SrF2 (P-62m)
functional: r2SCAN+rVV10
V/N: 14.3 Å^3/atom
measured: SrF2 (Fm-3m): volume 15.54 Å³/atom (diffraction)

RbFe2S3 (Cmcm)
functional: DFT-r2SCAN
largest atomic magnetic moment: 3.09 μB
saturation magnetization: 0.00 T
E(lowest non-FM order) − E(FM): -513 meV per magnetic atom